Calculated properties

With PBEsol, we obtain for GdGa3O6 (R3) (-1.2% uniaxial strain along [0001]) a total magnetic moment per atom of 0.70 μB/atom.

Experiment gives unstrained ZnSe (F-43m) a volume of 22.55 Å³/atom (diffraction). Calculations on NaCl-type ZnSe (+3% biaxial strain in the (001) plane) with LDA yield a mean atomic volume of 18.3 A^3/atom.

Calculations on Zn3Cd2HgTe6 (P3m1) with PET-MAD-S 1.6 (machine-learned potential) (remark: without LO-TO splitting) yield a top zone-centre optical mode of 193 1/cm.

With r2SCAN, we obtain for VCoGe (P63/mmc) (-0.8% biaxial strain in the (0001) plane) a length of lattice vector a of 4.053 Å, a unit cell dimension c of 5.115 Å, a mass per unit volume of 8.329 g/cm3, a mean nearest-neighbor separation of 2.413 Å, a min. Ge–1NN distance of 2.340 Å and a longest Ge bond length in the first coordination shell of 2.667 Å.

Calculations on CsCdBiBr6 (P312) with SevenNet-0 (machine-learned potential) yield a bulk modulus B0 of 10 GPa.

With PBEsol, we obtain for ZnHfO3 (R-3) a calculated minimum direct band gap of 4.143 eV.

Calculations on Y3AsTe2 (P-3m1) (+1.5% biaxial strain in the (0001) plane) with PBEsol yield a mean density of states in a window of roughly ±0.2 eV centred on EF of 0.451 states/eV per atom, an elastic strain energy of 3.526 meV per atom and a mean biaxial stress (tension positive) of 1.355 GPa.

When LaCu2Ni3 (P6/mmm) is measured, the formation enthalpy is -128.3 kJ/mol (298 K). With MACE-MPA-0 (machine-learned potential), we obtain for LaCu2Ni3 (P6/mmm) a formation energy per atom of -0.26 eV/atom.

With HSE06, we obtain for ScHfZr3 (Cm) (remark: without LO-TO splitting) a top zone-centre optical mode of 196 1/cm.

With PBEsol, we obtain for Cu2MnZrSe4 (Fmm2) a maximum site-projected spin moment of 4.060 μ_B.

With MACE-MPA-0 (machine-learned potential), we obtain for Sr2AuAs (Fm-3m) a formation energy per atom of -0.96 eV/atom.

Calculations on IrCuZnGa (I-4m2) with r²SCAN+SOC yield a calculated bandgap of 0.00 eV.

Calculations on MgCdZnTeSe2 (Pm) with r2SCAN yield a formation energy per atom of -0.89 eV/atom.

With HSE06, we obtain for V2CuS4 (Imm2) (at 5 GPa) a mean density of states in a window of roughly ±0.2 eV centred on EF of 0.429 states/eV per atom.

With LDA+SOC, we obtain for MnSn4 (Fmmm) a mean density of states in a window of roughly ±0.4 eV centred on EF of 0.681 states/eV per atom, a maximum site-projected spin moment of 2.076 μ_B and a maximum absolute local orbital moment of 0.075 μ_B.

Calculations on L12 TiIr3 (Pm-3m) (at 10 GPa) with CHGNet 0.3.0 (machine-learned potential) (remark: without LO-TO splitting) yield a top zone-centre optical mode of 178 1/cm.

Calculations on Co4CuAgAl2 (Cmmm) with LDA yield a mean density of states in a window of roughly ±0.4 eV centred on EF of 1.336 states/eV per atom, a spin polarisation in the vicinity of the Fermi level of -65.97 % and a maximum site-projected spin moment of 1.007 μ_B.

With r2SCAN, we obtain for AlB4N3P2 (R3m) (-2% biaxial strain in the (0001) plane) a frequency of the lowest Γ-point optical mode (negative values denote imaginary frequencies) of 162.4 1/cm.

Calculations on MgIn2SnAs4 (I-42m) (+1.5% biaxial strain in the (001) plane, other dimensions held) with PBEsol (remark: without LO-TO splitting) yield a top zone-centre optical mode of 270 1/cm.

With r2SCAN, we obtain for Cd2ZnTe3 (P3m1) (remark: without LO-TO splitting) a top zone-centre optical mode of 178 1/cm.

Calculations on HfIr (P4/mmm) (on the lattice of NbIr) with vdW-DF3-opt1 yield a frequency of the lowest Γ-point optical mode (negative values denote imaginary frequencies) of 124.1 1/cm.

With LDA, we obtain for K3NbO4 (Imm2) (on the lattice of Tl3NbO4) a calculated bandgap of 2.88 eV.

In the lab, ZnGeAs2 (I-42d) shows a volume of 22.40 Å³/atom (diffraction). With PBEsol+D3(BJ), we obtain for chalcopyrite ZnGeAs2 (I-42d) a mean atomic volume of 21.8 A^3/atom.

With PBEsol, we obtain for Ca4Si2Se7S (Pm) (+0.8% biaxial strain in the (100) plane) a frequency of the lowest Γ-point optical mode (negative values denote imaginary frequencies) of 29.73 1/cm, a mean clamped-ion dielectric constant of 6.243 and a polarization-averaged long-wavelength refractive index of 2.499.